First-principles data

According to PET-OMAD-S (machine-learned potential), Al2NP (R-3m) (remark: without LO-TO splitting) has a highest optical phonon frequency at Γ of 494 cm^-1.
According to PW91, a (100) slab of monoclinic gallium sesquioxide (18.2 Å film) has an ionisation energy of 7.06 eV.
According to GGA-PBE, a (001) slab of vanadium(IV) oxide(R) (7.1 Å film) has a density of states N(E) averaged over approximately E_F ± 0.2 eV of 0.453 states/eV per atom, a spin polarization around the Fermi energy of 95.30 % and a highest spin moment of any atom of 0.991 Bohr magnetons.
According to LDA, a sheet of 1T-PtSe2 (P-3m1) (4 layers) (remark: doubtful) has a work function Φ of 4.98 eV.
At the r²SCAN level, the (100) surface of PtAl2 (I4/mcm) (15.2 Å film) shows a specific surface energy of 1.51 J/m².
According to GGA-PBEsol, a (110) slab of δ-titanium(II) hydride (Fm-3m, no. 225) (4.6 Å film) has a theoretical bandgap energy of 0.00 eV. Experiment gives bulk TiH2 (Fm-3m) a band gap of 0 eV (metallic, no gap).
According to PBE+D3(BJ), a (11-20) slab of Mg2Hg2S3Se (R3m, no. 160) (4.2 Å film) (remark: doubtful: it includes the strain energy of another functional's geometry) has a specific surface energy of 0.43 J/m².
At the GGA-PBEsol level, a (100) slab of RbAuI3 (C2/m, no. 12) (17.6 Å film) shows a specific surface energy of 0.12 J/m².
At the GGA-PBE level, the (10-11) surface of Ni2Cu3 (R-3m) (8.6 Å film) shows a density of states N(E) averaged over approximately E_F ± 0.2 eV of 0.875 states/eV per atom.
According to HSE06@PBE, a freestanding sheet of cadmium dichloride (R-3m, no. 166) (2 layers) has a theoretical bandgap energy of 5.05 eV. Measurements on bulk CdCl2 (R-3m) find a band gap of 6.4 eV (single crystal, near-normal-incidence reflectance).
At the SevenNet-l3i5 (machine-learned potential) level, a (010) slab of InAlGa2P4 (Cm, no. 8) (5.9 Å film) shows a specific surface energy of 0.68 J/m².
According to MACE-MPA-0+D3(BJ) (machine-learned potential), a neutral lithium interstitial (Li_{i}) in antiperovskite lithium oxide bromide (Pm-3m, no. 221) (40-atom cell, from the pure elements) has a formation energy of 0.34 eV.
According to GGA-PBE, a (001) slab of RuCo5 (P2/m, no. 10) (12.4 Å film) has a work function Φ of 5.00 eV.
According to PET-OMat-S+D3(BJ) (machine-learned potential), substitutional nitrogen on the selenium site (NSe) in BiSb3SeTe5 (R3m, no. 160) (1 in 4) has a substitution energy E_sub of 2.27 eV.
At the PBE+D3(BJ) level, HfZrO3Te (Pmm2, no. 25) shows a V/N of 17.6 Å³/atom.
At the LDA level, a freestanding sheet of Janus PtSSe (4 layers) (remark: doubtful) shows a density of states N(E) averaged over approximately E_F ± 0.2 eV of 0.165 states/eV per atom.
According to GGA-PBEsol, a neutral magnesium vacancy (VMg) in CsCl-type MgSc (32-atom cell) has a density of states N(E) averaged over approximately E_F ± 0.4 eV of 1.181 states/eV per atom.
At the r2SCAN+rVV10 level, substitutional lead on the indium site (PbIn) in In2AlP2Sb (I-4m2, no. 119) (1 in 10) (remark: doubtful: it includes the strain energy of another functional's geometry) shows a substitution energy E_sub of 1.43 eV.
According to GGA-PBE, a neutral nitrogen vacancy (VN) (next to 2 Ge and 1 Si) in ordered Ge1.5Si1.5N4 (R3, no. 146) (28-atom cell) has a net spin magnetisation per cell of 1 Bohr magnetons and a highest spin moment of any atom of 0.121 Bohr magnetons.
At the LDA level, InPb3Al8 (P-3m1) shows a V/N of 20.6 Å³/atom.
At the GGA-PBE level, In6Al (C2/m, no. 12) shows a unit-cell parameter a of 11.66 Å, a unit-cell parameter b of 3.331 Å, a c lattice constant of 9.406 Å, a mass density of 6.510 g/cm^3, a nearest-neighbor distance averaged over all atoms of 3.162 Å and a cell angle beta (conventional cell) of 91.15 °.
At the GGA-PBE level, Li2TaNbO6 (R3) shows a theoretical bandgap energy of 3.58 eV.
At the GGA-PBE level, a neutral silicon interstitial (Si_{i}) in Si13C3 (Pm, no. 6) (32-atom cell) shows a largest displacement of a host atom of 0.397 Å.
At the GGA-PBEsol level, SrMn2P2 (P-3m1, no. 164) shows a density of states N(E) averaged over approximately E_F ± 0.2 eV of 0.684 states/eV per atom, a spin polarization around the Fermi energy of 14.42 % and a highest spin moment of any atom of 1.813 Bohr magnetons.
At the LDA level, VCo3N (Pm-3m, no. 221) shows a magnetic moment of 0.79 μB/atom.
According to HSE06@PBE, a (010) slab of ordered Ge0.25Si0.75 (Pmc21, no. 26) (20.1 Å film, hydrogen-capped) has a theoretical bandgap energy of 1.19 eV.
At the GGA-PBE level, the (110) surface of AgSe (F-43m) (4.2 Å film) shows a density of states N(E) averaged over approximately E_F ± 0.2 eV of 1.145 states/eV per atom.
At the LDA level, AgAlSeS (I212121, no. 24) shows a V/N of 21.7 Å³/atom.
According to PW91, Bi substituting for Sn (site 1 of 2) in Sn3N4 (P31c) (1 in 12) (remark: doubtful) has a net spin magnetisation per cell of 0.379 Bohr magnetons and a highest spin moment of any atom of 0.069 Bohr magnetons.
According to GGA-PBEsol, LiCa3MgB3N6 (R-3m, no. 166) has a bulk modulus of 95 GPa.
According to LDA, a (100) slab of Ga3PAsSb (Imm2, no. 44) (8.1 Å film) has an ionisation energy of 4.81 eV.
At the GGA-PBEsol level, Li3Al2 (R-3m) shows a V/N of 16.1 Å³/atom.